Computed values

DFT-PBE gives InGa2N3 (space group Cm) a mean atomic volume of 13.1 A^3/atom.
DFT-PBEsol gives Ni2Ag3 (space group C2/m) a mean atomic volume of 14.1 A^3/atom.
PET-OMAD-S+D3(BJ) (machine-learned potential) predicts that zinc blende boron phosphide (space group F-43m) has a mean atomic volume of 11.3 A^3/atom. As measured, it has a volume of 11.77 Å³/atom (diffraction).
SCAN predicts that Cs2NaAgF6 (space group I4/mmm) has a mean atomic volume of 17.3 A^3/atom.
PET-OMAD-S (machine-learned potential) gives Sn3Si5 (space group P-43m) a mean atomic volume of 25.0 A^3/atom.
DFT (LDA) predicts that 3C-SiC (space group F-43m) has a mean atomic volume of 10.2 A^3/atom. Experimentally, it has a volume of 10.35 Å³/atom (diffraction).
EAM (force field) predicts that Ni3Al4 (space group C2/m) has a mean atomic volume of 13.9 A^3/atom.
DFT-PBEsol predicts that CaMg2CdN2I2 (space group Cmm2) has a mean atomic volume of 24.3 A^3/atom.
DFT-r2SCAN gives cubic sodium bismuthide a mean atomic volume of 27.5 A^3/atom.
PET-OMAD-S (machine-learned potential) gives Hf2CN (space group R-3m) a mean atomic volume of 11.8 A^3/atom.
PET-OMat-S (machine-learned potential) predicts that WMo3 (space group R-3m) has a mean atomic volume of 15.9 A^3/atom.
SevenNet-0 (machine-learned potential) gives ordered Al0.5Ga1.5NAs (space group Fmm2) a mean atomic volume of 16.9 A^3/atom.